First-principles data

| Crystal | Symmetry | Functional | Result | lab value |
|---|---|---|---|---|
| Sr₂PbO₄ | No. 55 | MACE-MPA-0 (machine-learned potential) | atomic volume 16.1 A^3/atom | volume = 15.47 Å³/atom (diffraction) |
| CoPdNi6 | P4/mmm | DFT (PBEsol) | net magnetization 0.72 μ_B/atom | - |